Computed values

Calculations on aluminum trichloride (space group C2/m, #12) with revTPSS (remark: it relaxed far from the starting structure) yield a unit cell dimension a of 5.986 Å, a b-axis lattice constant of 10.367 Å, a unit cell dimension c of 7.599 Å and a lattice angle β of 104.48 degrees. Measurements on it find a = 5.914, b = 10.234, c = 6.148 Å (diffraction structure refinement, on the paper's own axes).

With PBE0, we obtain for cubic Eu (europium) (space group Im-3m) (remark: in the listed cell's axes, as a mean over any domains of the calculated Cmme structure) a C11 of 20.0 GPa, a C12 of 9.4 GPa, a C13 of 9.4 GPa, a C33 of 20.0 GPa, a C44 of 16.5 GPa and a C66 of 16.5 GPa.

With optB88-vdW, we obtain for monoclinic KAsSe$_2$ (space group Cc) a unit cell dimension a of 7.791 Å, a b-axis lattice constant of 10.439 Å, a unit cell dimension c of 12.814 Å and a lattice angle β of 109.08 degrees.

Calculations on tetragonal Rb$_2$Cu$_2$TiS$_4$ (space group P4$_2$/mcm) with B3LYP yield a volume of 25.0 Å³ per atom. Measurements on it find a volume of 22.95 Å³/atom (153 K, diffraction).

With MACE-MPA-0 (a learned potential that was trained on PBE), at its own relaxed structure and not DFT's, we obtain for beta-Ti3Au (space group Pm-3n) a ΔH$_f$ of -0.36 eV/atom.

With BLYP, we obtain for monoclinic double perovskite Sr$_2$InNbO$_6$ a high-frequency dielectric constant of 4.71.

With rVV10, we obtain for corundum-type dititanium trioxide (space group R-3c) a unit cell dimension a of 5.129 Å and a unit cell dimension c of 14.022 Å. Experiment gives it a = 5.172, c = 13.68 Å.

With B3LYP, we obtain for perovskite samarium scandium oxide a bulk modulus B of 168 GPa.